{"formula": "titanium tin oxide (TiSn3O8)", "sg": "Immm", "case": "(001) in-plane biaxial strain of +2%", "xc": "GGA-PBEsol", "remark": "doubtful: two programs disagree under PBEsol", "strain energy [meV atom⁻¹]": 14.02}
{"formula": "calcium indium oxide (Ca7In3O2)", "sg": "Cmmm", "case": "at p = 0.5 GPa", "xc": "SCAN+rVV10", "N(E) within ~0.4 eV of E_F [states/eV per atom]": 0.307}
{"formula": "Hf5Au3", "sg": "P4/mmm", "xc": "GGA-PBEsol", "atomic volume [Å^3/atom]": 19.6}
{"formula": "strontium tin oxide (SrSnO3)", "sg": "Imma", "case": "(100) in-plane biaxial strain of +1%", "xc": "SevenNet-l3i5 (machine-learned potential)", "atomic volume [Å^3/atom]": 14.0, "expt.": "unstrained SrSnO3 (Pnma): volume 13.07 Å³/atom (diffraction)"}
{"formula": "FeTi2Ga2 intermetallic", "sg": "P4/mbm", "xc": "GGA-PBEsol", "atomic volume [Å^3/atom]": 14.6}
{"formula": "chromium cobalt germanide (Cr2CoGe)", "sg": "F-43m", "xc": "r²SCAN", "remark": "doubtful", "magnetic moment [Bohr magnetons per atom]": 0.26}
{"formula": "ClGeH3", "sg": "Cmc2_1", "case": "at p = 2 GPa", "xc": "MS0", "electron effective mass [m_e]": 0.54}
{"formula": "manganese iron aluminum oxide (Mn4FeAl2O)", "sg": "P-3m1", "xc": "GAM", "remark": "doubtful", "E_form [eV/atom]": -0.35}